DFT results

r²SCAN predicts that K₂ZnSi₂O₆ in C222₁ has an average volume per atom of 14.2 Å³ per atom. In experiments on K2ZnSi2O6 (C2221), the volume is 14.29 Å³/atom (293 K, diffraction).